First-principles data

We ran r2SCAN meta-GGA on rhombohedral CsClF<sub>6</sub> (space group R-3m) (-1% uniaxial strain along [11-20]) (remark: doubtful: two programs disagree under PBEsol) and found that its volume per atom is 17.9 Å³ per atom.
When palladium (Pd) (+1.6% biaxial strain in the (110) plane) is calculated with r2SCAN meta-GGA, the density of states within about 0.2 eV of the Fermi energy is 2.151 states/eV per atom, the average electron speed at the Fermi level is 2.899 10⁵ m/s, the unscreened plasma energy averaged over polarisation directions is 7.249 eV, the ρ × λ (directional average) is 4.552 10⁻¹⁶ Ω m², the strain energy per atom is 5.123 meV atom⁻¹ and the mean biaxial stress (tension positive) is 3.623 GPa. In experiments on unstrained Pd (Fm-3m), the plasma energy is 5.46 eV (Drude fit by eye to infrared optical constants).
We ran MS-B86bl on rhombohedral Nb<sub>5</sub>W<sub>3</sub> (space group R32) and found that its density of states within about 0.4 eV of the Fermi energy is 1.052 states/eV per atom and its mixing enthalpy (reference states: W and Nb, both in space group Pm-3n) is 48.15 meV atom⁻¹.
We ran PBEsol+DMFT on tetragonal HfZrVNi (space group P4mm) and found that its largest lasting magnetic moment of any d shell in the paramagnetic regime is 1.541 μB, its highest instantaneous on-site magnetic moment of the d electrons is 2.355 μB and its ratio of the quasiparticle effective mass to the band mass is 2.295.
We ran MACE-MPA-0 (machine-learned potential) on cubic Ba<sub>6</sub>In<sub>2</sub>ON (space group Fm-3m) (remark: doubtful: the cell and its end members may not have kept one structure) and found that its alloy formation enthalpy from the Pm-3m parent compounds Ba<sub>3</sub>InO and Ba<sub>3</sub>InN is -11.15 meV atom⁻¹.
We ran PBEsol+SOC on rhombohedral LaFeO3 (space group R-3c) (at 7.5 GPa) and found that its magnetization M is 0.64 μB per atom. In the lab, LaFeO3 (orthorhombic perovskite, Pnma) at ambient pressure shows a saturation moment per atom of 0.0088 μB (single crystal, in a saturating field, weak ferromagnetic moment of canted antiferromagnet).
When orthorhombic Zn<sub>5</sub>Se<sub>3</sub>Te<sub>2</sub> (space group Imm2) is calculated with M08-SO, the theoretical E<sub>gap</sub> is 3.48 eV.
We ran revTPSS on cadmium germanium phosphide chalcopyrite and found that its theoretical E<sub>gap</sub> is 0.99 eV. As measured, it has a band gap of 1.72 eV (chalcopyrite, 300 K, direct, undoped).
We ran HSE12 on Al2BP3 (space group I-4m2) and found that its theoretical E<sub>g</sub>^dir is 2.146 eV.
We ran DFT (PBEsol) on hexagonal Mn<sub>3</sub>Ge (space group P6<sub>3</sub>/mmc) (+2.4% biaxial strain in the (11-20) plane, other dimensions held) and found that its wavenumber of the lowest-lying optical phonon at the Brillouin zone centre (negative if imaginary) is 116.7 1/cm.
We ran rev-vdW-DF2 on tetragonal Mg<sub>2</sub>CdZnO<sub>4</sub> (space group I-42m) (+2.4% biaxial strain in the (001) plane, other dimensions held) and found that its theoretical E<sub>g</sub>^dir is 1.311 eV.
When trigonal V<sub>6</sub>CN<sub>2</sub> (space group P312) (on the lattice of Ta6CN2) is calculated with BEEF-vdW, the density of states within about 0.2 eV of the Fermi energy is 0.851 states/eV per atom.
We ran rMS-RPBEl on rhombohedral In<sub>5</sub>N<sub>3</sub>P<sub>2</sub> (space group R-3m) (remark: doubtful: it includes the strain energy of another functional's geometry) and found that its formation enthalpy is 0.43 eV per atom.
When tetragonal MoWS<sub>6</sub> (space group P4cc) is calculated with r2SCAN+D3(BJ), the formation enthalpy is -0.51 eV per atom.
We ran DFT (PBEsol) on HfAu2Al (space group P63/mmc) and found that its wavenumber of the lowest-lying optical phonon at the Brillouin zone centre (negative if imaginary) is 60.61 1/cm.
We ran DFT (PBEsol) on monoclinic GeSi<sub>7</sub> (space group Cm) (-0.8% biaxial strain in the (001) plane) (remark: without LO-TO splitting) and found that its highest-frequency Γ mode without LO–TO splitting is 508 1/cm.
When cubic Mg<sub>2</sub>NiAu (space group Fm-3m) is calculated with DFT (PBEsol), the volume per atom is 15.5 Å³ per atom.
We ran r2SCAN meta-GGA on rhombohedral RbBrF<sub>2</sub> (space group R-3m) and found that its theoretical E<sub>gap</sub> is 3.36 eV.
We ran r2SCAN meta-GGA on rhombohedral Sr<sub>4</sub>SnSe<sub>5</sub> (space group R-3m) and found that its conduction-band effective mass is 0.33 m_e.
We ran Stillinger-Weber (force field) on trigonal Cd<sub>3</sub>Zn<sub>3</sub>S<sub>2</sub>Se<sub>4</sub> (space group P3m1) and found that its wavenumber of the lowest-lying optical phonon at the Brillouin zone centre (negative if imaginary) is 36.50 1/cm.
We ran r2SCAN meta-GGA on hexagonal La<sub>2</sub>LiZnSi<sub>2</sub> (space group P-6m2) and found that its density of states within about 0.2 eV of the Fermi energy is 0.558 states/eV per atom, its unscreened plasma energy averaged over polarisation directions is 2.827 eV, its in-plane Drude plasma frequency is 2.789 eV, its ω<sub>p</sub> ∥ c is 2.902 eV, its ρ × λ (directional average) is 24.60 10⁻¹⁶ Ω m² and its ρλ perpendicular to the c-axis is 27.20 10⁻¹⁶ Ω m².
When orthorhombic NbRuIrCo (space group Pmmm) (+1.6% biaxial strain in the (001) plane, other dimensions held) is calculated with HSE06 hybrid DFT, the wavenumber of the lowest-lying optical phonon at the Brillouin zone centre (negative if imaginary) is 139.8 1/cm.
When tetragonal LiLa<sub>2</sub>CuO<sub>2</sub>S<sub>2</sub> (space group P-4m2) (+0.8% biaxial strain in the (100) plane) is calculated with evGW0@r2SCAN, the theoretical E<sub>gap</sub> is 3.57 eV.
We ran RPA@r2SCAN on orthorhombic Y<sub>2</sub>Co<sub>2</sub>Ga (space group Immm) and found that its formation enthalpy is -0.40 eV per atom.